{"formula": "tetragonal ordered ZnSe0.5Te0.5", "sg": "P-4m2", "case": "+3% uniaxial strain along [001], other dimensions held", "xc": "GGA-PBEsol", "mean electron effective mass [m_e]": 0.08}
{"formula": "ZnO", "xc": "r2SCAN meta-GGA", "hole mass (harmonic mean over directions) [m_e]": 0.571, "lab value": "hole mass = 0.59 m_e (wurtzite)"}
{"formula": "cubic Na3AgBr4", "sg": "Pm-3m", "xc": "GGA-PBEsol", "volume [Å³/atom]": 24.8}
{"formula": "ZnSiN2", "sg": "R3m", "case": "+1.5% biaxial strain in the (0001) plane", "xc": "r²SCAN+D4", "volume [Å³/atom]": 10.6}
{"formula": "LuTiRu2", "sg": "Fm-3m", "xc": "PET-OMAD-S (machine-learned potential)", "volume [Å³/atom]": 15.8}
{"formula": "CdSe", "sg": "Fm-3m", "xc": "r2SCAN meta-GGA", "volume [Å³/atom]": 23.0, "lab value": "CdSe (P63mc): volume = 28.05 Å³/atom (diffraction)"}
{"formula": "rock salt BaTe", "sg": "Fm-3m", "case": "at 3 GPa", "xc": "GGA-PBEsol", "lattice constant a [Å]": 6.770, "density [g/cm³]": 5.671, "mean distance to the nearest neighbour [Å]": 3.385, "shortest distance from Ba to its first shell of neighbours [Å]": 3.385, "longest distance from Ba to its first shell of neighbours [Å]": 3.385, "change in volume [%]": -7.529, "lab value": "BaTe (Fm-3m) at ambient pressure: a = 6.99 Å (powder, X-ray diffraction), density = 5.13 g/cm³ (298 K)"}
{"formula": "CsCl-type BePd", "xc": "r2SCAN meta-GGA", "density of states within about 0.2 eV of the Fermi level [states/eV per atom]": 0.402}